Calculated properties

Within DFT (PBE), the (11-20) surface of Pd2BiSb (space group P-6m2) (6.3 Å film) is found to have a calculated band gap E_g of 0.00 eV.
A sheet of HfTe2 (space group P-3m1) (4 layers) was studied in DFT (LDA), where its calculated band gap E_g equals 0.00 eV.
In the lab, bulk BaCd2P2 (P-3m1) shows a band gap of 1.46 eV (powder, photoluminescence). Within PBE0@PBE, a (10-11) slab of BaCd2P2 (space group P-3m1) (10.3 Å thick film) is found to have a calculated band gap E_g of 2.22 eV.
A (110) slab of ScInN2 (space group P4/mmm) (4.6 Å thick film) was studied in DFT (PBEsol) (remark: doubtful: the gap is so narrow that the bands may be crossed or inverted), where its calculated band gap E_g equals 0.05 eV.
Within DFT (LDA), Ga3PAs2 (space group Imm2) is found to have a calculated band gap E_g of 0.82 eV.
InGa4P5 (space group Imm2) was studied in HSE06@PBE, where its calculated band gap E_g equals 1.99 eV.
In experiments on Si3N4 (amorphous), the band gap is 5.0 eV (stoichiometric). willemite-II Si3N4 (space group I-43d) was studied in DFT (LDA), where its calculated band gap E_g equals 4.03 eV.
Experimentally, bulk InSb (sphalerite, F-43m) has a band gap of 0.18 eV (at Γ). A (110) slab of zinc blende InSb (space group F-43m) (18.8 Å thick film) was studied in DFT (PBE), where its calculated band gap E_g equals 0.25 eV.
Within LDA (VWN), a 2D slab of SnGeSe2 (space group Pmc2_1) (3-layer-thick film) is found to have a calculated band gap E_g of 0.44 eV.
Within DFT (LDA), a (100) slab of Mn2FeSn (space group Ama2) (6.3 Å thick film) is found to have a calculated band gap E_g of 0.00 eV.
In experiments on bulk Si (diamond structure, Fd-3m), the band gap is 1.12 eV. A (111) slab of diamond cubic Si (H-capped slab of thickness 15.8 Å) was studied in GLLB-SC, where its calculated band gap E_g equals 1.55 eV.
A 2D slab of MoSeTe (space group P6_3mc) (2-layer-thick film) was studied in DFT (LDA), where its calculated band gap E_g equals 0.70 eV.
Within DFT (r2SCAN), a (010) slab of PtCu2 (space group P2_1/m) (6.8 Å thick film) is found to have a calculated band gap E_g of 0.00 eV.
TiGeSi2N4O2 (space group P1) was studied in GW (G₀W₀@PBE), where its calculated band gap E_g equals 4.76 eV.
Within HSE06@PBE, a (11-20) film of GaP (about 8 Å thick) is found to have a calculated band gap E_g of 2.44 eV.
Within PBE0@PBE, CdZnTe2 (space group R3m) is found to have a calculated band gap E_g of 2.25 eV.
Within hybrid DFT (HSE06), a (10-10) slab of hexagonal-diamond Ge (space group P6_3/mmc) (H-capped slab of thickness 13.9 Å) is found to have a calculated band gap E_g of 1.15 eV.
As measured, Cs2TeCl6 (Fm-3m) has an optical gap of 3.15 eV (powder, 300 K, UV-vis absorption). Within DFT (PBE), Cs2TeCl6 (space group Fm-3m) is found to have a calculated band gap E_g of 2.41 eV.
HfZrO4 (space group Pc) was studied in PBEsol0, where its calculated band gap E_g equals 6.07 eV.
Measurements on bulk Rb2PtI6 (Fm-3m) find an optical gap of 1.33 eV (powder). Within HSE06@PBE, a (111) slab of cubic Rb2PtI6 (6.4 Å thick film) is found to have a calculated band gap E_g of 1.71 eV.
Within vdW-DF-cx, a (010) slab of GeSiO4 (space group Cmmm) (6.2 Å thick film) is found to have a calculated band gap E_g of 2.06 eV.
GeSi2O6 (space group C2) was studied in DFT (PBEsol), where its calculated band gap E_g equals 4.46 eV.
Within vdW-DF-cx, TaWS4 (space group Cm) is found to have a calculated band gap E_g of 0.00 eV.
Within PBE+D4, Cd10SeSTe8 (space group Pm) is found to have a calculated band gap E_g of 0.34 eV.
Within rSCAN, a (100) slab of Al2PAs (space group Pmn2_1) (7.9 Å thick film) is found to have a calculated band gap E_g of 1.54 eV.
Within DFT (LDA), Ge2N2O (space group Cmc2_1) is found to have a calculated band gap E_g of 2.63 eV.
Within mBJ, Si3GeS4Se4 (space group P1) is found to have a calculated band gap E_g of 2.43 eV.
A sheet of MnZnBr4 (space group P2/m) (1 layer) was studied in DFT (LDA), where its calculated band gap E_g equals 1.13 eV.
When SnS2 (P-3m1) is measured, the band gap is 2.27 eV (monolayer). Within HSE06@PBE, a 2D slab of 2H-SnS2 (5-layer-thick film) is found to have a calculated band gap E_g of 2.18 eV.
Within r2SCAN+D4, a sheet of In4Ga2Se5S (space group Cm) (1 layer) is found to have a calculated band gap E_g of 2.03 eV.
Within LDA (VWN), YInAl2O6 (space group R3) is found to have a calculated band gap E_g of 3.12 eV.
Experiment gives ZnS (P63mc) a band gap of 3.91 eV (2H, 2 K, gap at Gamma). hexagonal ZnS was studied in GLLB-SC, where its calculated band gap E_g equals 3.55 eV.